How well do first-principles methods describe D022 NbNi3?

Lattice constant a: calculated: r²SCAN 3.606 Å; PBE 3.636 Å; PBEsol 3.589 Å | lab: 3.624 Å (γ'' (body-centred tetragonal)); 3.62 Å (D022)
Volume: calculated: r2SCAN+SOC 12.06 Å³/atom; r²SCAN 12.05 Å³/atom; SevenNet-l3i5 (machine-learned potential) 12.42 Å³/atom; PET-OMAD-S (machine-learned potential) 11.91 Å³/atom; HSE06 11.94 Å³/atom; PW91 12.37 Å³/atom; PBE 12.39 Å³/atom; HISS 11.78 Å³/atom; SevenNet-0 (machine-learned potential) 12.47 Å³/atom; LDA 11.57 Å³/atom; MS0 11.89 Å³/atom; CHGNet 0.3.0 (machine-learned potential) 12.44 Å³/atom; PBEsol 11.89 Å³/atom; SOGGA11 12.93 Å³/atom | lab: 12.14 Å³/atom (diffraction)
Lattice constant c: calculated: PBEsol 7.385 Å; r²SCAN 7.417 Å; PBE 7.49 Å | lab: 7.41 Å (D022); 7.406 Å (γ'' (body-centred tetragonal))